DFT results

| crystal | symmetry | system | method | remark | volume [Å³ per atom] | observed |
|---|---|---|---|---|---|---|
| BaPbSn2O6 | Cm | - | DFT (PBEsol) | doubtful: it relaxed to a cell whose proportions differ from the given one's by over 8% | 13.8 | - |
| CaMgH4 | P21/m | - | DFT-LDA | doubtful: it relaxed to a cell whose proportions differ from the given one's by over 8% | 9.9 | - |
| PtNiSi2 | Pmc21 | -3.6% uniaxial strain along [010] | DFT (PBE) | - | 13.7 | - |
| Ga$_2$STe$_2$ | R3m | - | PBE+D3(BJ) | - | 23.6 | - |
| Ta$_2$Si (ditantalum silicide) | I4/mcm | - | DFT-LDA | - | 15.5 | - |
| HfGeSiO6 | P2 | - | SCAN | - | 17.9 | - |
| ordered LiCd$_{0.5}$Zn$_{0.5}$F$_3$ | R3 | +2.4% uniaxial strain along [11-20] | SevenNet-0 (machine-learned potential) | - | 11.9 | - |
| ordered Sc$_{0.5}$In$_{0.5}$N | R-3m | - | PET-MAD-S 1.6 (machine-learned potential) | - | 11.9 | - |
| RbCu$_4$Te$_3$ (rubidium copper telluride) | P4/mmm | +3% biaxial strain in the (001) plane | PET-MAD-S 1.6 (machine-learned potential) | - | 24.3 | - |
| TiSO5 | Pnma | at 1.5 GPa | MACE-MPA-0+D3(BJ) (machine-learned potential) | - | 13.8 | TiSO5 (Pnma) at ambient pressure: volume 12.95 Å³/atom (298 K, diffraction) |
| ZrTi$_2$VSi$_4$ (zirconium titanium vanadium silicide) | Pmm2 | at 4 GPa | PET-MAD-S 1.6 (machine-learned potential) | - | 14.9 | - |
| In$_2$AlSb$_3$ (indium aluminum antimonide) | Cm | - | DFT (PBEsol) | - | 32.7 | - |